Calculations on B2 NiTi (Pm-3m) (at 16 GPa) with vdW-DF-cx yield a volume of 12.2 Å³ per atom. In the lab, NiTi (P21/m) at ambient pressure shows a volume of 13.64 Å³/atom (diffraction).

Calculations on Mg3S2Se2Zn (P3m1) with MACE-MPA-0 (machine-learned potential) yield a volume of 24.4 Å³ per atom.

Calculations on AlIr3 (I4/mcm) with r2SCAN meta-GGA yield a volume of 14.1 Å³ per atom.

Calculations on Cs4Li3AgTi2Te8 (C2) (-1% biaxial strain in the (001) plane) with DFT (PBEsol) yield a volume of 34.6 Å³ per atom.

With r2SCAN meta-GGA, we obtain for C6Si4VW (P3m1) a volume of 11.0 Å³ per atom.

Calculations on Al4PdPt5Sr2 (Cmmm) with HSEsol yield a volume of 17.8 Å³ per atom.

Calculations on CdHf (P4/nmm) with SevenNet-l3i5 (machine-learned potential) yield a volume of 22.0 Å³ per atom.

With BEEF-vdW, we obtain for Lu2ScInN (P4/mmm) a volume of 19.9 Å³ per atom.

Calculations on CoMn (Pnma) with r2SCAN+rVV10 yield a volume of 10.0 Å³ per atom.

Calculations on PuGa (I4/mmm) with PBEsol+D3(BJ)-ATM (remark: doubtful: it relaxed to a cell whose proportions differ from the given one's by over 8%) yield a volume of 18.3 Å³ per atom.

With r2SCAN meta-GGA, we obtain for AgSSeY (P21) (at 6 GPa) a volume of 21.4 Å³ per atom.

With r2SCAN meta-GGA, we obtain for tetragonal molybdenum dioxide a volume of 11.5 Å³ per atom. In experiments on it, the volume is 11.02 Å³/atom (diffraction).

Calculations on ilmenite-type ZnTiO3 (R-3) (+1% biaxial strain in the (0001) plane) with HSE06 hybrid DFT yield a volume of 10.5 Å³ per atom.

With PET-OMat-S (machine-learned potential), we obtain for AsB4N2P (Cm) a volume of 10.5 Å³ per atom.

With DFT (PBEsol), we obtain for F6InNi (R-3) (spins alternating (0001) planes) a volume of 12.5 Å³ per atom.

Calculations on MoNi2W (P4/mmm) with DFT-LDA yield a volume of 12.5 Å³ per atom.

Calculations on GaLaO6W (P312) with PET-OMat-S (machine-learned potential) yield a volume of 13.7 Å³ per atom.

Calculations on hexagonal diamond silicon with r2SCAN meta-GGA yield a volume of 20.1 Å³ per atom. Experiment gives Si (Fd-3m) a volume of 20.02 Å³/atom (diffraction).

Calculations on V15Fe (Cmmm) (at 4 GPa) with r2SCAN meta-GGA yield a volume of 12.8 Å³ per atom.

With HSE06 hybrid DFT, we obtain for Be3STe3Zn (Ima2) a volume of 21.7 Å³ per atom.

Calculations on CaINSr (P-3m1) with DFT (PBEsol) yield a volume of 24.1 Å³ per atom.

With MACE-MPA-0 (machine-learned potential), we obtain for Cu4Zn2SiGeS8 (C2) a volume of 18.8 Å³ per atom.

With Stillinger-Weber (force field), we obtain for Cd2Hg2SSe3 (P3m1) a volume of 27.1 Å³ per atom.

Calculations on Ga8HfMn3 (P3m1) (at 6 GPa) with SevenNet-l3i5 (machine-learned potential) yield a volume of 15.4 Å³ per atom.

Calculations on AlBr12In3 (C2) with PET-MAD-S 1.6+D3(BJ) (machine-learned potential) yield a volume of 30.1 Å³ per atom.

Calculations on CoGe2Ni7Si2 (Pm) (-1% biaxial strain in the (010) plane) with DFT (PBEsol) yield a volume of 10.9 Å³ per atom.

Calculations on C4H6N6Se3 (C2/c) with r2SCAN+rVV10 yield a volume of 12.3 Å³ per atom.

Calculations on AuMnPd4 (P-1) with r2SCAN meta-GGA yield a volume of 15.3 Å³ per atom.

Calculations on Li4S4Ti (I-42m) with DFT-LDA yield a volume of 19.1 Å³ per atom.

With r2SCAN+rVV10, we obtain for CoGa2Al6 (P-62m) a volume of 15.5 Å³ per atom.

With vdW-DF, we obtain for ZrSiS (P4/nmm) a volume of 17.9 Å³ per atom. Experimentally, it has a volume of 16.95 Å³/atom (diffraction).

With DFT (PBEsol), we obtain for Pt5W (P4/mmm) a volume of 15.1 Å³ per atom.